Formula  Symmetry  Case  Theory  Computed band gap [eV]  experiment
ordered Sn0.25Si0.75O2  Immm, No. 71  -1% (001) biaxial strain  PBE+D3  3.36  -
willemite-II silicon nitride  -  +1.2% (111) biaxial strain  PBE0@PBE  6.06  unstrained Si3N4 (amorphous): band gap = 4.8 eV (photoelectron spectroscopy)
tungsten trisulfide  P4/nmm, No. 129  0.5 GPa  PBE+D3(BJ)  0.00  -
wurtzite boron nitride  -  -  LDA  5.06  BN (h-BN, P63/mmc): band gap = 6.1 eV
hexagonal close-packed iridium  -  biaxially strained by -3% in the (0001) plane, cell otherwise fixed  GGA-PBE  0.00  unstrained Ir (Fm-3m): band gap = 0 eV (a metal, no gap)
KInTe2  I4/mcm  -  HSE06+D3(BJ)  1.78  -
AgBr2Cu  R-3m, No. 166  keeping the AgCuCl2 lattice  HSE06+D3(BJ)  2.03  -
ordered Ge0.5Si0.5O2  Cmmm, No. 65  -2.4% [001] uniaxial strain  SCAN  3.99  -
ScGe2SbTe5  P3m1  +3% biaxial strain in the (0001) plane, other dimensions held  rev-vdW-DF2  0.41  -
BeSe2Sn  R-3m, No. 166  -  GGA-PBEsol  0.00  -
O6SnSr2Ti  P4/mmm, No. 123  -  PBEsol0  4.10  -
InGaSe2  P-6m2  on the lattice of InGaS2  HSE  1.37  -